DFT results

## ZrRuSi (space group P4/nmm)
GAM results
remark: doubtful: it relaxed to a cell whose proportions differ from the given one's by over 8%
DOS near EF (about ±0.2 eV): 0.948 states/eV per atom
relative total energy (Pnma phase taken as zero): 161.7 meV/atom

## Al3S4 (space group C2/m)
PBEsol results
DOS near EF (about ±0.2 eV): 0.178 states/eV per atom

## YbNi2Ge2 (space group I4/mmm), +3% uniaxial strain along [001], other dimensions held
WC results
DOS near EF (about ±0.2 eV): 1.525 states/eV per atom

## Mn3Sn (space group P63/mmc), +3.6% shear strain between [0001] and [1-100]
LDA results
DOS near EF (about ±0.2 eV): 1.448 states/eV per atom
electron spin polarization in an energy window around EF: 54.56 %
highest spin moment of any atom: 1.426 μB
measured: unstrained Mn3Sn (P63/mmc): ordered moment = 3 μB (for Mn, by neutron diffraction)

## W4CuAgGa2 (space group Pm)
PBEsol results
DOS near EF (about ±0.2 eV): 0.440 states/eV per atom

## PtNb2Se6 (space group C2/m), at 2 GPa
GFN1-xTB (tight binding) results
DOS near EF (about ±0.2 eV): 0.428 states/eV per atom

## In4SbSe3 (space group I4/mmm), +0.5% biaxial strain in the (001) plane
LDA results
DOS near EF (about ±0.2 eV): 0.368 states/eV per atom

## YCo2Si2 (space group I4/mmm)
AM05 results
DOS near EF (about ±0.2 eV): 0.577 states/eV per atom

## SbP5 (space group Cm), -3% biaxial strain in the (001) plane
HSE06+D3(BJ) results
DOS near EF (about ±0.2 eV): 0.061 states/eV per atom

## La2Ni4ZnGa3 (space group P-4m2), +1.2% uniaxial strain along [110]
SCAN+rVV10 results
DOS near EF (about ±0.2 eV): 0.778 states/eV per atom

## CeCoSb2 (space group P4/nmm), +1.6% biaxial strain in the (110) plane
optB86b-vdW+SOC results
DOS near EF (about ±0.2 eV): 1.295 states/eV per atom
highest spin moment of any atom: 0.991 μB
maximum absolute local orbital moment: 0.090 μB

## Pd6CuAu (space group P2/m), on the lattice of Ni6CuAu
PBEsol results
DOS near EF (about ±0.2 eV): 1.095 states/eV per atom